{"formula": "Ta3IrNi3Si5", "sg": "R3m", "xc": "MACE-MPA-0 (machine-learned potential)", "formation energy from the elements [eV/atom]": -0.27}
{"formula": "Ti2VMoSe8", "sg": "Cm", "xc": "rVV10", "electronic density of states near the Fermi level (within about 0.4 eV) [states/eV per atom]": 0.587, "electron spin polarization in an energy window around E_F [%]": 20.90, "maximum local spin moment [μ_B]": 0.928}
{"formula": "rock-salt germanium selenide", "xc": "rev-vdW-DF2", "volume per atom [Å^3/atom]": 22.4, "observed": "GeSe (Pnma): volume = 22.91 Å³/atom (diffraction)"}
{"formula": "manganese tetraboride", "sg": "Pnnm", "xc": "r²SCAN", "electronic density of states near the Fermi level (within about 0.2 eV) [states/eV per atom]": 0.118, "electron spin polarization in an energy window around E_F [%]": -1.11, "maximum local spin moment [μ_B]": 0.741}
{"formula": "perovskite magnesium metagermanate", "sg": "Pnma", "xc": "LDA", "remark": "doubtful", "m_h* (harmonic average over directions) [mₑ]": 1.406}
{"formula": "Mg7Se5Te2", "sg": "R3m", "xc": "PBEsol", "volume per atom [Å^3/atom]": 28.1}
{"formula": "Mn2Pd4InAs", "sg": "R-3m", "xc": "MACE-MPA-0 (machine-learned potential)", "formation energy from the elements [eV/atom]": -0.33}
{"formula": "HfV3Mg2C2", "sg": "P3m1", "case": "constrained to the HfV3Pb2C2 lattice", "xc": "r²SCAN", "electronic density of states near the Fermi level (within about 0.2 eV) [states/eV per atom]": 0.601}